Calculated properties

| Compound | Space group | Case | Method | Theoretical minimum direct band gap [eV] | experiment |
|---|---|---|---|---|---|
| InAlN2 | P3m1 | +1.6% biaxial strain in the (0001) plane | PBE0 | 2.786 | Al0.5In0.5N (alloy, wurtzite, P63mc): optical gap 2.56 eV (film, sputtered on sapphire, degenerate n-type 10^20-10^21 cm-3, Burstein-Moss shifted) |
| tetragonal Sn2PbBaO6 | I-42m | - | LDA | 1.240 | - |
| orthorhombic Al3YN4 | Cmmm | - | HSE06 | 2.884 | - |
| Sn4Se5S3 | Cm | -2% biaxial strain in the (010) plane | HSE06@PBE | 1.166 | - |
| monoclinic FeKTe2 | C2/c | - | PBE | 0.425 | - |
| tetragonal tantalum dioxyfluoride (TaO2F) | P4/mmm | - | PBE0@PBE | 5.068 | TaO2F (Pm-3m): optical gap 4.1 eV (powder, diffuse reflectance) |
| monoclinic Ga2AlN3 | Cc | - | r2SCAN | 2.979 | Ga2AlN3 (alloy, P63mc): band gap 4.09 eV (film, photoluminescence peak) |
| trigonal ZnCdMgS3 | P3m1 | +2.4% biaxial strain in (0001), no Poisson relaxation | HSE06@PBE | 2.451 | - |